Simulation summary

We ran r²SCAN+rVV10 on Cu(NH$_3$)$_2$(C$_2$N$_3$)$_2$ in P2$_1$/c and found that its crystal density is 1.86 g/cm^3, its decomposition energy (negative if stable) is 222 meV atom⁻¹ and its crystal binding energy relative to isolated atoms is 4.56 eV atom⁻¹.
We ran r²SCAN+rVV10 on the (110) surface of TiGe2O6 in P42/mnm and found that its ionisation energy is 8.06 eV.
We ran r2SCAN on a (001) slab of Pd$_3$Al$_2$ in I4/mmm and found that its surface formation energy is 1.52 J/m^2.
When Hf$_3$Se$_2$ in P6$_3$/mmc is calculated with r²SCAN+rVV10, the crystal density is 11.49 g/cm^3, the decomposition energy (negative if stable) is -1 meV atom⁻¹, the crystal binding energy relative to isolated atoms is 6.22 eV atom⁻¹ and the density of states at the Fermi level is 0.21 per eV per atom.
When CuGeAsS in R3m is calculated with HSE06, the valence-band N$_v$*K* at the HSE06 level is 2.8, the smallest eigenvalue of the HSE06 hole effective mass tensor is 0.35 m_e, the m$_h$* in the heaviest direction (HSE06) is 1.16 m_e, the minimum same-k energy spacing between the topmost valence band and the next near the valence band maximum in HSE06 is 0.01 eV, the assured hole Fermi surface complexity factor (HSE06) is 2.8 and the assured DOS mass m$_d$* for holes from HSE06 is 0.91 m_e.
When the (107) surface of Cu3Au4 in I4/mmm is calculated with r2SCAN, the electron work function is 4.99 eV.
We ran HSE06 on Sr$_2$Cu$_2$CoO$_2$S$_2$ in I4/mmm and found that its calculated electronic band gap is 2.73 eV.
We ran r2SCAN on the neutral V$_\text{N}$ defect in Sr$_3$FeN$_3$ in P6$_3$/m (N-rich) and found that its formation energy is 2.40 eV.
When NaInS$_2$ in R-3m (spin-restricted) is calculated with r²SCAN+rVV10, the volume per atom is 20.6 A^3/atom. In experiments on NaInS2 (R-3m), the volume is 20.76 Å³/atom (diffraction).
We ran r2SCAN on a (110) slab of FeCuGa in P4/nmm and found that its electron work function is 4.74 eV.
When Sr$_2$As in I4/mmm is calculated with r²SCAN+rVV10 (remark: with most of the surface rearranged), the degree of elongation of the equilibrium particle shape is 1.41, the ECS flatness is 1, the proportion of the equilibrium particle surface occupied by the dominant facet type is 36 %, the surface energy weighted by Wulff facet area fractions is 0.52 J/m^2, the 5 nm particle formation energy is -0.927 eV atom⁻¹ and the ECS sphericity is 0.92.
We ran r2SCAN on the C$_\text{i}$ defect in Ca$_4$Pd$_3$Cu in Pmm2 and found that its C–host binding energy for a single guest atom is -1.78 eV, its relaxation volume Ω$_{rel}$ of an interstitial carbon atom is 0.5 Å³ and its change in total cell magnetisation on addition of one carbon atom is 0.00 μB.
When CoBe in Pm-3m is calculated with r2SCAN, the crystal density is 6.62 g/cm^3, the crystal binding energy relative to isolated atoms is 4.44 eV atom⁻¹ and the density of states at the Fermi level is 0.848 per eV per atom. Experiment gives it a density of 6.307 g/cm³ (X-ray density).
When La$_2$Mn$_3$CuGe$_4$ in P-4m2 is calculated with r2SCAN, the E$_{form}$ is -0.62 eV atom⁻¹.
We ran r2SCAN on HfTi2C3 in Immm and found that its transport spin polarisation P$_t$ (negative for minority spin) is 0.00 %.
When wurtzite-stannite Cu$_2$MgSiSe$_4$ (gap: HSE06, wavelength: 589, thickness: 500) is calculated with r²SCAN+rVV10, the calculated Kane parameter E$_p$ for the transition across the lowest direct bandgap is 1.28 eV.